{"compound": "novgorodovaite (CaCH2O3Cl)", "system": "+2% biaxial strain parallel to (001), zero out-of-plane strain", "method": "PET-MAD-S 1.6 (machine-learned potential)", "energy relative to the unstrained cell [meV/atom]": 4.186, "mean in-plane stress, positive in tension [GPa]": 2.705}
{"compound": "Bi2Te3", "space_group": "R-3m", "method": "PBE+D3(BJ)", "energy of formation [eV/atom]": -0.23, "lab value": "formation enthalpy = -77.4 kJ/mol (298 K)"}
{"compound": "Cd4HgS2Te3", "space_group": "Cm", "system": "-1% biaxial strain in the (100) plane", "method": "DFT (PBE)", "volume [Å³/atom]": 31.7}
{"compound": "Sc4HfZrSi2O14", "space_group": "Cm", "method": "DFT (PBEsol)", "remark": "doubtful: it includes the strain energy of another functional's geometry", "energy of formation [eV/atom]": -3.36}
{"compound": "Zn3SSeTe", "space_group": "P3m1", "system": "-3% biaxial strain in the (11-20) plane", "method": "SevenNet-l3i5 (machine-learned potential)", "energy relative to the unstrained cell [meV/atom]": 11.01, "mean in-plane stress, positive in tension [GPa]": -2.377}
{"compound": "TiO2(B)", "space_group": "C2/m", "method": "DFT (PBE)", "calculated band gap [eV]": 2.76, "lab value": "band gap = 3.0 eV (TiO2 (B), n-type)"}
{"compound": "VW4N5", "space_group": "P-6m2", "method": "DFT (PBE)", "calculated band gap [eV]": 0.00}
{"compound": "Mn2Cr3O8", "space_group": "P63mc", "method": "PBE+U", "volume [Å³/atom]": 10.9}
{"compound": "alpha-Co", "space_group": "P63/mmc", "method": "DFT (PBEsol)", "volume [Å³/atom]": 10.4, "lab value": "volume = 11.08 Å³/atom (diffraction)"}
{"compound": "BaPbN2C2S2Cl2", "space_group": "Pm", "system": "-0.8% uniaxial strain along [010]", "method": "HSE06@PBE", "calculated band gap [eV]": 3.81}
{"compound": "rhombohedral NaNbO3", "space_group": "R3c", "method": "DFT (PBE)", "volume [Å³/atom]": 12.3, "lab value": "volume = 11.93 Å³/atom (84 K, diffraction)"}
{"compound": "Pt3Cd3In2", "space_group": "Pmm2", "method": "DFT (PBE)", "volume [Å³/atom]": 18.9}
{"compound": "rutile-type ZrO2", "space_group": "P42/mnm", "method": "DFT (PBEsol)", "remark": "without LO-TO splitting", "top optical phonon [cm-1]": 756, "lab value": "ZrO2 (monoclinic, P21/c): highest zone-centre phonon = 753 cm⁻¹ (powder, Raman spectroscopy)"}
{"compound": "WMoIrPt", "space_group": "Pmm2", "method": "RPBE", "density of states within about 0.2 eV of the Fermi level [states/eV per atom]": 0.511, "mean Fermi velocity [10⁵ m/s]": 5.273}
{"compound": "CaZn2Ga2", "space_group": "P4/nmm", "system": "on the lattice of BaZn2Ga2", "method": "DFT (PBEsol)", "density of states within about 0.2 eV of the Fermi level [states/eV per atom]": 0.391}
{"compound": "W3Ru", "space_group": "P2/m", "method": "PET-OMAD-S (machine-learned potential)", "energy of formation [eV/atom]": 0.14}
{"compound": "Cs2AgBiF6", "space_group": "Fm-3m", "method": "DFT (PBEsol)", "mean electron mass [m_e]": 0.69}
{"compound": "Pt3ZnO6", "space_group": "Cmmm", "system": "+0.5% [100] uniaxial strain", "method": "PET-OMat-S (machine-learned potential)", "energy relative to the unstrained cell [meV/atom]": 0.234, "uniaxial stress, positive in tension [GPa]": 1.239}
{"compound": "SrZnF4", "space_group": "Cmc21", "method": "DFT (PBEsol)", "volume [Å³/atom]": 13.6, "lab value": "SrZnF4 (I41/a): volume = 14.42 Å³/atom (diffraction)"}
{"compound": "Ta3NbWMo3", "space_group": "Cmm2", "method": "AM05", "energy of formation [eV/atom]": -0.08}
{"compound": "GeSi2", "space_group": "P-3m1", "system": "+2% isotropic strain within the (0001) plane", "method": "HSE06@PBE", "calculated band gap [eV]": 0.97}
{"compound": "Ti2CN", "space_group": "R-3m", "system": "+1% biaxial strain in the (0001) plane", "method": "GFN1-xTB (tight binding)", "volume [Å³/atom]": 9.6}
{"compound": "ScNi2", "space_group": "Fd-3m", "method": "SevenNet-0 (machine-learned potential)", "volume [Å³/atom]": 13.7, "lab value": "volume = 13.72 Å³/atom (diffraction)"}
{"compound": "Fe5CoNi2B8", "space_group": "Pm", "method": "MACE-MPA-0 (machine-learned potential)", "lowest optical phonon at the zone centre (negative if imaginary) [cm⁻¹]": 123.6}
{"compound": "Al2NAs", "space_group": "P-4m2", "method": "PET-OMAD-S (machine-learned potential)", "bulk modulus [GPa]": 114}
{"compound": "KCrAsO4", "space_group": "Pna21", "method": "PBE+U", "volume [Å³/atom]": 16.4}
{"compound": "α-LiBO2", "system": "-2.25% [001] uniaxial strain", "method": "revPBE+D3", "remark": "doubtful", "hole mass (harmonic mean over directions) [m_e]": 2.286}
{"compound": "Zr3Cu2Zn", "space_group": "Fd-3m", "system": "at p = 3 GPa", "method": "DFT (PBE)", "calculated band gap [eV]": 0.00}
{"compound": "FeNiB2", "space_group": "Amm2", "system": "+0.75% [100] uniaxial strain", "method": "DFT (PBE)", "longest distance from Fe to its first shell of neighbours [Å]": 2.158, "mean transverse strain [%]": -0.260}
{"compound": "rock-salt NbC", "space_group": "Fm-3m", "system": "-2.4% biaxial strain in the (001) plane, other dimensions held", "method": "PET-OMat-S (machine-learned potential)", "lowest optical phonon at the zone centre (negative if imaginary) [cm⁻¹]": 483.8}
{"compound": "Ag3Cu3Sn2", "space_group": "Pm", "system": "-1.5% isotropic strain within the (001) plane", "method": "revPBE", "volume [Å³/atom]": 17.4}
{"compound": "AuCu5Sn6", "space_group": "P-3m1", "method": "SevenNet-l3i5 (machine-learned potential)", "lowest optical phonon at the zone centre (negative if imaginary) [cm⁻¹]": 36.44}